trigonal MnFe (space group #164); DFT-r2SCAN (remark: doubtful: it includes the strain energy of another functional's geometry); ΔEf: 0.62 eV per atom
monoclinic Ti4VO8 (space group #12), neutral vacancy on the oxygen sublattice (next to 2 Ti and 1 V), 26-atom cell, chemical potentials of the pure elements; DFT-r2SCAN; defect formation energy: 5.43 eV
Sb4STe5 (space group C2/m), sheet, 2 layers; HSE06+D3; E_vac − E_VBM: 4.97 eV
CaYPt4In2 (space group P-6m2), (11-20) surface, 6.8 Å film; PET-OMat-S (machine-learned potential); surface energy: 0.98 J/m²
trigonal Zr2TiCN2 (space group #156), tantalum dopant on a zirconium site (next to 3 C and 3 N), substitution level 1/8; r²SCAN+rVV10; density of states within about 0.4 eV of the Fermi energy: 0.328 states/eV per atom
RbBeF3 (space group P212121), (001) surface, 18.8 Å film; DFT-PBEsol; EA: 0.76 eV
monoclinic AgBi2F8 (space group #12), (1 1 0)-oriented surface, 3.5-Å-thick slab; GAM; density of states within about 0.2 eV of the Fermi energy: 0.406 states/eV per atom
MnCoPdNi (space group P42/mmc), neutral Mn vacancy, 32-atom cell; DFT-PBEsol; average outward relaxation of the first-neighbor shell around the defect: -0.035 Å; maximum displacement of a host atom from its unrelaxed position: 0.071 Å
cubic BAs (space group F-43m), Bi substituting for As, 1 in 27; evGW0@PBEsol; computed maximum gap around the Fermi energy: 1.581 eV; computed highest occupied to lowest unoccupied eigenvalue gap: 1.581 eV [experiment: undoped BAs (zincblende, F-43m): band gap 1.83 eV (single crystal, UV-Vis transmission)]
monoclinic Ba2MgB2S6 (space group #12), (1 0 0)-oriented surface, 5.0-Å-thick slab; MGGAC; computed Eg^dir: 3.078 eV
CrBr2 (space group P42/mnm), (001) surface, 7.5 Å film; DFT-r2SCAN; EA: 5.24 eV
tetragonal MgYSc (space group #129), (1 0 0)-oriented surface, 8.4-Å-thick slab; WC; density of states within about 0.2 eV of the Fermi energy: 1.391 states/eV per atom
tetragonal PbTiO3 (space group #99), gallium dopant on a lead site, with 25% gallium; DFT-r2SCAN; net magnetic moment of the simulation cell (spin only): 1 Bohr magnetons
rhombohedral SnGe3 (space group #166), silicon dopant on a tin site, substitution level 1/8; DFT (LDA); substitution energy E_sub: 0.01 eV
monoclinic Sr2InNbO6 (space group #14), (0 1 0)-oriented surface, 5.8-Å-thick slab; HISS; computed energy band gap: 4.96 eV
monoclinic ScHf5N6 (space group #12), neutral antisite scandium on the hafnium sublattice (site 1 of 3), 36-atom supercell; r²SCAN+rVV10; density of states within about 0.4 eV of the Fermi energy: 0.275 states/eV per atom
Ca3Ni4Si4N3 (space group I4/mmm); DFT-r2SCAN; ΔEf: -0.94 eV per atom
ZrTaC (space group C2/m), (110) surface, 12.1 Å film; DFT-r2SCAN; density of states within about 0.2 eV of the Fermi energy: 0.669 states/eV per atom
cubic Pd2AuBi (space group #225), (1 1 0)-oriented surface, 7.0-Å-thick slab; SCAN+rVV10; computed energy band gap: 0.00 eV
tetragonal CsKIn3 (space group #139); DFT-HSE06 (remark: doubtful: it includes the strain energy of another functional's geometry); energy of mixing ΔE_mix (reference states: Cs2In3 and K2In3, both in space group I4/mmm): 1.445 meV/atom
monoclinic Hf2CoSn (space group #11); DFT-HSE06; density of states within about 0.4 eV of the Fermi energy: 0.544 states/eV per atom
monoclinic SrAuO2 (space group #12), neutral vacancy on the oxygen sublattice (5-fold site), 24-atom cell, chemical potentials of the pure elements; DFT-HSE06 (remark: doubtful: it includes the strain energy of another functional's geometry); defect formation energy: 2.23 eV
Y3ZnGa2 (space group P4/mmm), (110) surface, 5.0 Å film; HSE12s; computed energy band gap: 0.00 eV
cubic ScPdNi4 (space group #216), yttrium dopant on a scandium site, substitution level 1/4; DFT-HSE06; substitution energy E_sub: 0.27 eV
hexagonal Mg4LaCu (space group #189); r²SCAN+SOC; density of states within about 0.4 eV of the Fermi energy: 0.619 states/eV per atom
AuAlS2 (space group C2/c), (001) surface, 5.8 Å film; HSE12s; EA: 3.54 eV
trigonal GaAl3B2As6 (space group #156), tellurium dopant on an arsenic site (site 6 of 6), substitution level 1/18; DFT-r2SCAN; a: 3.833 Å; c-axis lattice parameter: 18.94 Å; avg. dopant–NN distance: 2.284 Å; ΔV/V (per-atom volumes): 1.456 %
rhombohedral MgB (space group #166), (11-20)-oriented surface, 9.4-Å-thick slab; HISS (remark: doubtful: it includes the strain energy of another functional's geometry); surface energy: 1.83 J/m²
La3Rh2In3 (space group P31m), Cd substituting for In, 1 in 9; DFT-r2SCAN; a: 7.719 Å; c-axis lattice parameter: 3.973 Å; average bond length at the dopant site (10 nearest neighbors): 3.280 Å; ΔV/V (per-atom volumes): -0.238 %
ilmenite-type ZnSiO3, germanium dopant on a silicon site, substitution level 1/8; DD-RSH-CAM; computed maximum gap around the Fermi energy: 7.637 eV; computed highest occupied to lowest unoccupied eigenvalue gap: 7.637 eV
NiAs-type AlAs (space group P63/mmc), Li substituting for Al, 1 in 18; DFT-r2SCAN; a: 3.762 Å; c-axis lattice parameter: 5.888 Å; average bond length at the dopant site (6 nearest neighbors): 2.639 Å; ΔV/V (per-atom volumes): -0.146 %
triclinic MgPb5S2Se4 (space group #2); DFT-PBEsol; a: 4.196 Å; b lattice parameter: 8.427 Å; c-axis lattice parameter: 9.451 Å